First-principles data

Crystal  Space group  Case  Method  Remark  Result  observed
Bi$_7$AsSe$_4$  P3m1  sheared by +3% between the [1$\bar{1}$00] and [0001] axes  GFN1-xTB (tight binding)  -  energy relative to the unstrained cell -4.794 meV/atom; shear stress -0.544 GPa  -
NaNO3  R32  -  GGA-PBE  without LO-TO splitting  top optical phonon 1339 cm-1  NaNO3 (R-3c): highest zone-centre phonon 1384 cm⁻¹ (powder, film, micro-Raman)
face-centered cubic rhodium metal  -  -  r2SCAN+rVV10  -  bulk modulus 293 GPa  bulk modulus 270.4 GPa (measurement temperature between 1 and 300 K)
Y3Sc3InN7  R3m  -  GGA-PBEsol  doubtful: the gap is so narrow that the bands may be inverted  hole mass (harmonic mean over directions) 0.639 m_e  -
LaCrZn4  P-62m  -  GGA-PBE  -  net moment 0.60 μB/atom  -
PdNiIn$_2$Sn$_4$  P$\bar{3}$m1  -  vdW-DF-C09  without LO-TO splitting  top optical phonon 199 cm-1  -
BaSrMgReO6  F-43m  -  LAK  -  net moment 0.10 μB/atom  -
aragonite (calcium carbonate)  -  -  GLLB-SC  -  calculated smallest direct gap 7.405 eV  -
Mg2Cd2SeTe3  Fmm2  +2.4% biaxial strain in the (001) plane, other dimensions held  GGA-PBEsol  without LO-TO splitting  top optical phonon 250 cm-1  -
tetragonal STO  -  biaxial ε$_∥$ = -3.6%, (001) plane  revPBE  -  calculated band gap 2.18 eV  unstrained SrTiO3 (perovskite, I4/mcm): band gap 3.22 eV (single crystal, 8 K, photoluminescence)
Ge$_5$Si$_6$  C2/c  at p = 6 GPa  GGA-PBEsol  -  density of states within about 0.4 eV of the Fermi level 0.391 states/eV per atom  -
SnZn$_2$O$_3$  I$\bar{4}$m2  -  MACE-MPA-0 (machine-learned potential)  -  energy of formation -1.33 eV/atom  -
AlScO3  C2/m  -  GGA-PBEsol  -  mean electron mass 1.31 m_e  -
cubic strontium fluoride  Fm$\bar{3}$m  -  PBE0@PBE  -  calculated smallest direct gap 9.685 eV  -
monoclinic Li2ZrO3  C2/c  -  GGA-PBEsol  -  volume 10.0 Å³/atom  -
ordered HfTa$_{0.5}$Nb$_{0.5}$C$_2$  Imm2  -  PET-OMAD-S (machine-learned potential)  -  energy of formation -0.87 eV/atom  -
Li$_2$MnFeO$_4$  I$\bar{4}$m2  uniaxial ε_[110] = +2%, ε$_⊥$ = 0  GGA-PBE  -  mean distance to the nearest neighbour 2.013 Å; shortest distance from Li to its first shell of neighbours 2.060 Å; longest distance from Li to its first shell of neighbours 2.248 Å  -
orthorhombic indium monosulfide  -  input structure in space group P21/c  GGA-PBEsol  -  bulk modulus 33 GPa  -
ZnSiN2  R3m  -  r²SCAN  -  calculated smallest direct gap 1.139 eV  -
In2TeSe  -  sheet, +2.25% biaxial strain in its plane  r²SCAN  without LO-TO splitting  top optical phonon 204 cm-1  -
TaVH  Cm  -  GGA-PBEsol  -  lattice constant a 4.602 Å; lattice constant b 3.222 Å; lattice constant c 4.481 Å; density 11.64 g/cm³; mean distance to the nearest neighbour 1.829 Å; β of the conventional cell 90.19 °  -
SnSi$_2$CO$_8$  C2  -  rSCAN  -  mean electron mass 0.65 m_e  -
MoSSe  P$\bar{6}$m2  (0001)-plane biaxial strain: +1.6%, cell clamped out of plane  LDA  -  calculated band gap 0.37 eV  MoSSe (P3m1): band gap 1.96 eV (film, 1 layer, 13 K, scanning tunnelling spectroscopy)
K$_3$TaBi$_2$O$_9$  P4/mmm  -  TPSS  doubtful  density of states within about 0.4 eV of the Fermi level 0.158 states/eV per atom  -
rock-salt MgS  Fm-3m  -  PET-OMAD-S (machine-learned potential)  -  shear modulus (Hill average) 54.11 GPa; Young's modulus (Hill average) 129.6 GPa; elastic constant C11 144.7 GPa; elastic constant C12 34.62 GPa; elastic constant C44 53.51 GPa; Poisson's ratio (Hill average) 0.197  -
Sn5Si9  R3m  -  GGA-PBE  -  volume 25.7 Å³/atom  -
CuAu-I-type GaSb$_{0.5}$As$_{0.5}$  -  -  HSE  -  calculated smallest direct gap 0.675 eV  GaSb0.5As0.5 (alloy, F-43m): band gap 0.81 eV
CrN  I4/mmm  -  r²SCAN  -  largest spin moment on one atom 2.322 μB  CrN (phase not stated): ordered moment 2.4 μB (for Cr, 77 K)
InAlZnO$_4$  R3m  biaxial ε$_∥$ = -1%, (0001) plane  GGA-PBE  -  strain normal to the (0001) plane 0.852 %  -
MoSeTe  P$\bar{3}$m1  -  PBE+rVV10L  -  calculated band gap 0.49 eV  -
RuNiSi$_4$  P4/mmm  -  WC  -  density of states within about 0.2 eV of the Fermi level 0.352 states/eV per atom  -
tungsten disulphide  P6$_3$/mmc  +1% [11$\bar{2}$0] uniaxial strain  PBE+D3(BJ)  -  lowest optical phonon at the zone centre (negative if imaginary) 28.68 cm⁻¹; mean electronic relative permittivity 11.67; long-wavelength refractive index (mean over directions) 3.417  unstrained WS2 (3R, R3m): electronic permittivity 19 (in the basal plane, 298 K, derived from reflectance at 0.83 um); unstrained WS2 (P63/mmc): refractive index 3.75 (at 1550 nm, in the basal plane, spectroscopic ellipsometry)